B<sub>3</sub>InN<sub>4</sub> (space group #12) by LDA → volume 10 Å³/atom
Ag<sub>2</sub>AlGaS<sub>4</sub> (space group #82), +2.4% (001) biaxial strain by PET-OMAD-S (machine-learned potential) → volume 21 Å³/atom
B<sub>2</sub>NSb (space group #187) by rev-vdW-DF2 → volume 16 Å³/atom
Li<sub>2</sub>MgTl (space group #225) by PET-OMat-S (machine-learned potential) → volume 19 Å³/atom [observed: volume = 19.68 Å³/atom (diffraction)]
GeO<sub>4</sub>Si (space group #65), [100] axis strained uniaxially by +0.75% by rigid-ion Morse (force field) → volume 9 Å³/atom
Ge<sub>3</sub>HfSn<sub>4</sub> (space group #156) by LDA → volume 29 Å³/atom
HfZr2Ta2N5 (space group R-3m) by PBEsol → volume 11 Å³/atom
C16 Zr2Ni (space group I4/mcm), +2% biaxial strain in the (001) plane by EAM (force field) → volume 18 Å³/atom [observed: unstrained Zr2Ni (I4/mcm): volume = 18.47 Å³/atom (diffraction)]
Co<sub>3</sub>Ni<sub>2</sub>Si<sub>10</sub> (space group #12), [001] axis strained uniaxially by -1% by GFN1-xTB (tight binding) → volume 14 Å³/atom
Se<sub>2</sub>Zr (space group #225) by PBE+D3(BJ) → volume 23 Å³/atom
O<sub>5</sub>Ta<sub>2</sub> (space group #139) by BLYP → volume 20 Å³/atom [observed: O5Ta2 (Pmmm): volume = 12.73 Å³/atom (diffraction)]
NaLaTi2O6 (space group P4/mmm) by PBEsol → volume 12 Å³/atom
Ba<sub>2</sub>O<sub>6</sub>TiZr (space group #99), -1.2% (001) biaxial strain by MACE-MPA-0+D3(BJ) (machine-learned potential) → volume 14 Å³/atom
NTi by LDA → volume 9 Å³/atom [observed: volume = 9.51 Å³/atom (diffraction)]
AgGaSeTe (space group #160) by optB88-vdW → volume 26 Å³/atom
ZrWTe8 (space group P422) by PET-OMat-S (machine-learned potential) → volume 30 Å³/atom
AlB<sub>2</sub>GaN<sub>4</sub> (space group #8), -2% (100) biaxial strain by r2SCAN → volume 8 Å³/atom
CoNi3GeSi3 (space group Pm) by PBE → volume 12 Å³/atom
PtCo3Si4 (space group R3) by MACE-MPA-0 (machine-learned potential) → volume 12 Å³/atom
AlGaN<sub>2</sub> (space group #156), ordered P3m1 structure with 38% unlike-atom pairs by PET-MAD-S 1.6 (machine-learned potential) → volume 11 Å³/atom
NbSi<sub>4</sub>Ti (space group #51), -1.5% (001) biaxial strain by r2SCAN → volume 14 Å³/atom
AlFe<sub>2</sub>Mo (space group #139), +2.25% (001) biaxial strain by PBEsol → volume 13 Å³/atom
N<sub>2</sub>NbTi (space group #187) by PBEsol → volume 10 Å³/atom
As<sub>2</sub>MgRu (space group #160) by PBE → volume 24 Å³/atom